LiCuO2 (C2/m) by DFT-PBE => lattice parameter along the a axis 5.894 Å, lattice constant b 2.729 Å, cell parameter along the c axis 5.554 Å, calculated density 4.332 g/cc, mean nearest-neighbor separation 1.925 Å, average nearest-neighbor distance around Li (CN = 6) 2.157 Å
GeCu2O4 (Fddd) by DFT-PBEsol => lattice parameter along the a axis 7.849 Å, lattice constant b 7.850 Å, cell parameter along the c axis 9.950 Å
ThB12 (Fm-3m) by DFT-r2SCAN => lattice parameter along the a axis 7.598 Å, calculated density 5.477 g/cc, mean nearest-neighbor separation 1.831 Å, shortest interatomic contact 1.748 Å [measured: a = 7.612 Å (UB12 type, powder, prepared at 65 kbar, X-ray diffraction)]
Sr2Ca2SiGe (Pmn21) by DFT-PBEsol => lattice parameter along the a axis 4.901 Å, lattice constant b 8.005 Å, cell parameter along the c axis 9.046 Å
NbRu2Al (Fm-3m) by DFT-PBE => lattice parameter along the a axis 6.182 Å, calculated density 9.052 g/cc, mean nearest-neighbor separation 2.677 Å, shortest interatomic contact 2.677 Å [measured: a = 6.135 Å (diffraction)]
Ge3Si3N8 (Pm), point defect B_Si (site 1 of 3), substituted fraction x = 1/6 by DFT-PBEsol => lattice parameter along the a axis 7.772 Å, lattice constant b 2.967 Å, cell parameter along the c axis 7.770 Å, avg. dopant–NN distance (4 neighbors) 1.631 Å, per-atom volume change ΔV/V0 -2.275 %
TaNbRu2 (P4/mmm) by DFT-PBE => lattice parameter along the a axis 3.060 Å, cell parameter along the c axis 6.863 Å, calculated density 12.30 g/cc, mean nearest-neighbor separation 2.725 Å, shortest interatomic contact 2.687 Å
coesite (SiO2), point defect Sb_Si (site 2 of 2), substituted fraction x = 1/8 by DFT-PBEsol => lattice parameter along the a axis 7.337 Å, lattice constant b 12.59 Å, cell parameter along the c axis 7.687 Å, avg. dopant–NN distance (4 neighbors) 1.983 Å, per-atom volume change ΔV/V0 7.143 %
Si4GeSn3 (R3m) by DFT-PBEsol => lattice parameter along the a axis 4.164 Å, cell parameter along the c axis 40.83 Å
GaP (I-4m2), point defect Zn_Ga, +2.4% (001) epitaxial strain, dopant fraction 1/16 by DFT-PBEsol => lattice parameter along the a axis 3.936 Å, cell parameter along the c axis 5.300 Å, avg. dopant–NN distance (4 neighbors) 2.358 Å, per-atom volume change ΔV/V0 -0.319 %
GaAlNAs (P3m1), point defect Fe_Ga (4-fold site), substituted fraction x = 1/8 by DFT-PBEsol => lattice parameter along the a axis 3.481 Å, cell parameter along the c axis 12.02 Å, avg. dopant–NN distance (4 neighbors) 2.219 Å, per-atom volume change ΔV/V0 -2.733 %
MoRu7 (Cmm2), point defect Pb_Mo, substituted fraction x = 1/4 by DFT-PBEsol => lattice parameter along the a axis 5.444 Å, lattice constant b 8.608 Å, cell parameter along the c axis 4.694 Å, avg. dopant–NN distance (12 neighbors) 2.771 Å, per-atom volume change ΔV/V0 1.456 %
In2PSb (P3m1) by DFT (LDA) => lattice parameter along the a axis 4.330 Å, cell parameter along the c axis 7.161 Å, calculated density 5.461 g/cc, mean nearest-neighbor separation 2.600 Å, shortest interatomic contact 2.533 Å
HfZr3CN3 (Pmmm) by DFT-r2SCAN => lattice parameter along the a axis 3.256 Å, lattice constant b 4.589 Å, cell parameter along the c axis 6.536 Å
Ti3Nb3Bi2 (R32) by DFT-PBEsol => lattice parameter along the a axis 7.502 Å, cell parameter along the c axis 9.029 Å, calculated density 9.511 g/cc, mean nearest-neighbor separation 2.709 Å, shortest interatomic contact 2.638 Å
RhCuF8 (Imm2) by DFT (LDA) => lattice parameter along the a axis 6.232 Å, lattice constant b 6.980 Å, cell parameter along the c axis 5.265 Å, calculated density 4.617 g/cc, mean nearest-neighbor separation 1.800 Å, shortest interatomic contact 1.711 Å